compound & symmetry & system & method & remark & result & experiment \\
\hline
P2O5 & Fdd2 & - & HSE06@PBE & - & theoretical E_gap 7.85 eV & P2O5 (amorphous): optical gap = 8.6 eV (UV absorption edge) \\
cubic nickel disilicide & Fm-3m & (111)-plane biaxial strain: +2%, cell clamped out of plane & SevenNet-l3i5 (machine-learned potential) & - & wavenumber of the lowest-lying optical phonon at the Brillouin zone centre (negative if imaginary) 222.2 cm-1 & - \\
orthorhombic neodymium oxybromide & Cmme & +1.5% [100] uniaxial strain & PBEsol & - & mean atomic volume 19.6 Å³/atom & unstrained NdOBr (P4/nmm): volume = 20.49 Å³/atom (diffraction) \\
CdCr2Te4 & Fd-3m & - & r2SCAN & doubtful: it includes the strain energy of another functional's geometry & formation energy from the elements -0.48 eV atom⁻¹ & - \\
hcp palladium & - & applied [1-100]–[0001] shear of +2.25% & r2SCAN & without LO-TO splitting & maximum zone-center phonon frequency (no LO-TO splitting) 213 cm-1 & - \\
Ba2MgCrO6 & P4/mmm & - & LDA+U & - & theoretical E_gap 0.00 eV & - \\
ZrMoS₄ & - & isolated sheet, strained +2.4% along both in-plane axes & PBE & - & avg. NN distance r_NN 2.478 Å; thickness between the outermost atoms 3.128 Å; minimum first-shell distance around S 2.455 Å; longest S–neighbour distance in the first coordination sphere 2.657 Å & - \\
monoclinic ordered Ge₀.₁₂₅Si₀.₈₇₅ & Pm & +2.4% [001] uniaxial strain & r2SCAN & - & lattice parameter a 6.346 Å; cell parameter along the b axis 3.828 Å; lattice parameter c 6.821 Å; density 2.698 g/cm^3; avg. NN distance r_NN 2.368 Å; minimum first-shell distance around Ge 2.391 Å & - \\
trigonal MnFePd & P3m1 & - & LDA & not the ground state & net spin moment 2.03 μ_B/atom & - \\
trigonal Sn₃S₂Se₄ & P3m1 & - & PET-OMAD-S+D3(BJ) (machine-learned potential) & doubtful: it relaxed to a cell whose proportions differ from the given one's by over 8% & stiffness matrix element C44 16.42 GPa; Poisson's ratio from the Hill-averaged bulk and shear moduli 0.282 & - \\
rhombohedral Li₄AgInSn₂ & R-3m & -1.5% [11-20] uniaxial strain & PBE & - & average DOS within approximately ±0.2 eV of the Fermi level 0.331 states/eV per atom; total energy per atom referenced to zero strain 0.494 meV per atom; stress along the uniaxial loading direction (positive for tension) -0.474 GPa & - \\
C15 ScAl₂ & - & uniaxial strain ∥ [111]: +1.5%, transverse dimensions constant & PBE & - & average DOS within approximately ±0.2 eV of the Fermi level 0.613 states/eV per atom; total energy per atom referenced to zero strain 2.031 meV per atom; stress along the uniaxial loading direction (positive for tension) 2.414 GPa & - \\
SrLaGaO4 & I4mm & - & PBE & - & mean atomic volume 13.8 Å³/atom & - \\
rhombohedral ordered PbS₀.₅Se₀.₅ & R-3m & at 3 GPa & PBE & - & mean atomic volume 27.0 Å³/atom & - \\
BiFeO3 & P4mm & -0.8% biaxial strain in the (001) plane & mBJ & - & highest spin magnetic moment among all atomic sites 3.982 Bohr magnetons & unstrained BiFeO3 (perovskite, R3c): ordered moment = 3.7 μB (for Fe, neutron diffraction) \\
monoclinic ordered Zr₀.₅Ti₀.₅O₂ & P2₁ & -3% [010] uniaxial strain & LDA & doubtful & hole effective mass m_h* harmonically averaged over directions 1.960 m0 & - \\
trigonal InGaPSb & P3m1 & (0001) biaxial strain, ε = +0.5% & PBEsol & - & strain component in the direction normal to (0001) -0.223 % & - \\
Co6TiSiGe5 & P6mm & -0.75% uniaxial strain along [0001] & PBEsol & - & average DOS within approximately ±0.4 eV of the Fermi level 0.759 states/eV per atom; highest spin magnetic moment among all atomic sites 0.000 Bohr magnetons; total energy per atom referenced to zero strain 0.794 meV per atom; stress along the uniaxial loading direction (positive for tension) -2.691 GPa & - \\
orthorhombic Al₃As₂P & Cmc2₁ & - & PBEsol & without LO-TO splitting & maximum zone-center phonon frequency (no LO-TO splitting) 420 cm-1 & - \\
rutile stannic oxide & - & -3% [001] uniaxial strain & PBE & - & mean atomic volume 12.5 Å³/atom & unstrained SnO2 (P42/mnm): volume = 11.92 Å³/atom (diffraction) \\
M'-LuTaO4 & P2/c & - & PBE & doubtful: it includes the strain energy of another functional's geometry & energy relative to the P-4m2 phase -198.6 meV per atom & - \\
stannous oxide & - & isolated sheet, +2.4% in-plane uniaxial strain perpendicular to the shortest lattice vector & PBE+SOC & - & theoretical minimum direct band gap 3.328 eV & - \\
tetragonal ordered Ge₀.₂₅Si₀.₇₅ & P-4m2 & (100)-plane biaxial strain: +2%, cell clamped out of plane & PET-MAD-S 1.6 (machine-learned potential) & - & wavenumber of the lowest-lying optical phonon at the Brillouin zone centre (negative if imaginary) 142.8 cm-1 & - \\
trigonal indium(III) phosphate & P3₁21 & at the lattice parameters of InAsO₄ & PBEsol & - & theoretical E_gap 3.11 eV & unstrained InPO4 (orthorhombic, Cmcm): band gap = 4.5 eV \\
monoclinic HfZr₂TiO₈ & Cm & - & LDA & - & theoretical E_gap 2.81 eV & - \\
orthorhombic zirconium monogermanide & Cmcm & - & RPBE & - & average DOS within approximately ±0.4 eV of the Fermi level 0.408 states/eV per atom & - \\
rhombohedral Sn₂Si₃C₄Ge & R3m & (0001) biaxial strain, ε = +1% & PBEsol & - & mean atomic volume 14.6 Å³/atom & - \\
tetragonal Cr₂In & I4/mmm & applied [100]–[001] shear of +1.8% & SCAN & - & average DOS within approximately ±0.2 eV of the Fermi level 0.728 states/eV per atom; mean magnitude of the group velocity on the Fermi surface 3.613 10⁵ m/s & - \\
CaFeGa & P-3m1 & - & PBE & - & lattice parameter a 4.571 Å; lattice parameter c 13.81 Å & - \\
trigonal ordered Sn₀.₈₇₅Si₀.₁₂₅ & P3m1 & (0001) biaxial strain, ε = +1.5% & PBE0 & doubtful & theoretical minimum direct band gap 0.410 eV & - \\
orthorhombic AgIn₃ & Cmmm & - & PBEsol & - & mean atomic volume 22.7 Å³/atom & - \\
rhombohedral In₃Ga₄P₇ & R3m & - & GFN1-xTB (tight binding) & without LO-TO splitting & maximum zone-center phonon frequency (no LO-TO splitting) 379 cm-1 & - \\